First-principles data

crystal & space group & system & method & V/N [A^3/atom] & expt. \\
\hline
Ag2SiP2 & I-42d & - & r2SCAN+rVV10 & 18 & - \\
tetragonal NaTaO3 & P4/mbm & - & DFT (r2SCAN) & 12 & NaTaO3 (Pnma): volume = 11.74 Å³/atom (diffraction) \\
sodium zirconium chloride NaZrCl4 & P-1 & - & HSE06+D3 & 24 & - \\
Ir2PtBe & P4mm & - & DFT (r2SCAN) & 13 & - \\
Mg2Zn3SeS4 & I-4m2 & - & hybrid DFT (HSE06) & 22 & - \\
yttrium osmium silicide YOs2Si2 & I4/mmm & - & DFT (r2SCAN) & 17 & - \\
LiSO3F & C2/m & - & r2SCAN+rVV10 & 12 & volume = 13.50 Å³/atom (diffraction) \\
NaBeBO3 & P6_3/m & - & DFT (r2SCAN) & 10 & - \\
Pb2SiO4 & Cm & - & DFT (r2SCAN) & 20 & Pb2SiO4 (C2): volume = 16.01 Å³/atom (diffraction) \\
LuAl & Cmcm & - & r2SCAN+rVV10 & 22 & - \\
potassium mercury arsenide K4HgAs2 & R-3m & - & r2SCAN+rVV10 & 37 & volume = 37.93 Å³/atom (diffraction) \\
WRePt2 & P4/mmm & - & DFT (PBE) & 15 & - \\
platinum aluminum silicide Pt4Al5Si3 & P-43m & - & DFT (PBEsol) & 16 & - \\
lithium platinum hydride Li3Pt2H3 & I4/mmm & - & DFT (PBEsol) & 10 & - \\
Sr4Re7O28Cl & P2 & - & DFT (r2SCAN) & 22 & - \\
sodium oxide Na2O2 & P-62m & - & DFT (r2SCAN) & 12 & volume = 12.40 Å³/atom (diffraction) \\
tetragonal YNbO4 & I41/a & - & DFT (r2SCAN) & 12 & YNbO4 (C2/c): volume = 12.36 Å³/atom (diffraction) \\
calcium lanthanum antimonide CaLaSb & I4/mmm & - & r2SCAN+rVV10 & 32 & - \\
terbium aluminum germanide TbAl2Ge2 & P-3m1 & - & DFT (r2SCAN) & 21 & volume = 20.72 Å³/atom (diffraction) \\
intermetallic NaPbBi & P-6m2 & - & r2SCAN+rVV10 & 30 & - \\
B11 ZrAg & - & - & DFT (r2SCAN) & 20 & volume = 19.85 Å³/atom (diffraction) \\
magnesium gallium chloride MgGaCl3 & R-3 & - & vdW-DF3-opt2 & 25 & - \\
LiAl(TeO3)2 & P21 & - & DFT (r2SCAN) & 13 & - \\
Hg2WO4 & C2/c & - & r2SCAN+D4 & 16 & - \\
Rb2Au3TlSb2 & R-3m & - & r2SCAN+rVV10 & 31 & - \\
intermetallic BaCuAg & Pmma & - & DFT (r2SCAN) & 27 & - \\
L12 Ni3Sn & Pm-3m & - & DFT (r2SCAN) & 13 & volume = 13.03 Å³/atom (diffraction) \\
Zr2PTe & P6_3/mmc & spin-paired calculation & DFT (r2SCAN) & 22 & - \\
lithium palladium bromide Li3Pd2Br7 & P-1 & - & r2SCAN+rVV10 & 23 & - \\
sodium hafnium fluoride Na2HfF6 & P-31m & - & DFT (r2SCAN) & 14 & - \\
indium telluride In4Te5 & P-3m1 & - & r2SCAN+rVV10 & 31 & - \\
intermetallic CuTlGa3 & P4/nmm & - & DFT (r2SCAN) & 20 & - \\